Mg6Si2NF in Fm-3m, #225 | r²SCAN | heat of formation -0.72 eV per atom
AlSiO3 in P-31m, #162, (0001) in-plane biaxial strain of +0.5% | r2SCAN0 | calculated Eg (direct) 8.330 eV
TlHF2 in P63/mmc, #194 | SevenNet-0 (machine-learned potential) | mean atomic volume 20.0 Å³/atom
Zn9Ni2Au in P4/mmm, #123 | GGA-PBEsol (remark: doubtful) | mean atomic volume 13.2 Å³/atom
double perovskite tricalcium tungstate | DFT-LDA | calculated Eg 3.10 eV [measured: band gap 3.6 eV (powder, diffuse reflectance)]
Pb5SnS5Te in P3m1, #156 | r²SCAN | heat of formation -0.54 eV per atom
NbSe2Cl2, nanosheet, in-plane uniaxial ε = +2%, ⊥ shortest lattice translation, other dimensions kept constant | GGA-PBEsol | electron band mass 1.73 m0
FeCoNi4Zn2C2 in I4/mmm | PET-OMat-S (machine-learned potential) | mean atomic volume 10.5 Å³/atom
In5Ga3Te4Se4 in P3m1, -1.5% biaxial strain in the (0001) plane | r2SCANh | calculated Eg (direct) 1.028 eV
TiNb3SSe7 in Pm, #6 | rev-vdW-DF2 (remark: doubtful: a missing or small moment may come from starting with too little spin, or none) | net magnetization 0.07 μ_B/atom
2H-niobium disulfide in P63/mmc, #194, initialized in the trigonal prismatic 2H configuration | r²SCAN (remark: doubtful: it includes the strain energy of another functional's geometry) | ΔE relative to P63/mmc -7.65 meV/atom
Sc4SSeTe4 in R3m, #160 | HSE | calculated Eg (direct) 1.296 eV
PtPdGeSi in Pm, #6 | SevenNet-0 (machine-learned potential) | mean atomic volume 16.0 Å³/atom
CoAl6Ge2 in P-62m, #189, ordered, space group P-62m, 42% unlike pairs | HSE | calculated Eg 0.00 eV
La6Sn3O2 in I4/mmm | BEEF-vdW | heat of formation -1.53 eV per atom
CrIrPd6 in P4/mmm | r²SCAN (remark: doubtful) | stiffness matrix element C13 157.2 GPa | stiffness matrix element C33 248.8 GPa | stiffness matrix element C44 99.72 GPa | maximum spin magnetic moment on a single atom 3.554 μB | Poisson's ratio (Voigt–Reuss–Hill average) 0.331 | longitudinal acoustic velocity (polycrystalline average) 4.800 km/s
Ti2MoGe6 in C222 | GGA-PBEsol | B0 145 GPa
SrAu2SnSe4 in I222 | mBJ (remark: doubtful) | electron band mass 0.64 m0
Nb2MnTe4 in C2/m, #12, 120-degree spiral spin configuration | GGA-PBEsol | average nearest-neighbor distance ⟨dNN⟩ 2.730 Å
In2WO6 in C2/m, #12 | GGA-PBEsol | average first-shell bond length around the In site 2.328 Å
Mo4CuGeC2 in P-6m2, #187 | r²SCAN | mean atomic volume 13.0 Å³/atom
ordered HgS0.75Se0.25 in P-4m2, #115 | N12 (remark: without LO-TO splitting) | highest Γ-point phonon frequency 260 cm⁻¹
Li2MnCl4 in I-42m, #121 | GGA-PBEsol | heat of formation -1.49 eV per atom
Ni2CuIn5 in Imm2, #44, external pressure of 4 GPa | r²SCAN | lattice parameter along the a axis 3.025 Å | b lattice parameter 4.209 Å | c lattice constant 23.40 Å | crystallographic density Dx 8.415 g/cc | average nearest-neighbor distance ⟨dNN⟩ 2.676 Å | shortest In–neighbor distance in the first coordination shell 2.594 Å
ZnIrF6 in R-3, #148 | GGA-PBEsol | B0 34 GPa
Co4CuAg in P4/mmm, #123 | SCAN | net magnetization 1.20 μ_B/atom
PdNiGe2 in P4mm | SevenNet-l3i5 (machine-learned potential) | mean atomic volume 14.8 Å³/atom
Rb4HfO4 in I-42m, #121 | SevenNet-0+D3(BJ) (machine-learned potential) (remark: without LO-TO splitting) | highest Γ-point phonon frequency 686 cm⁻¹
CoPdSn6 in R-3 | SevenNet-0 (machine-learned potential) | heat of formation -0.17 eV per atom
SrZn2Sb2 in P-3m1, +2.4% uniaxial strain along [1-100] | r²SCAN | average transverse strain -0.557 %
FeCo4Ga3 in P4/mmm, #123 | GGA-PBEsol | density of electronic states g(E) within roughly 0.2 eV on either side of the Fermi level 0.535 states/eV per atom | spin polarisation of the electronic states near the Fermi level 12.54 % | maximum spin magnetic moment on a single atom 2.766 μB
Ta5V3N8 in Amm2, #38 | HSE | calculated Eg 0.00 eV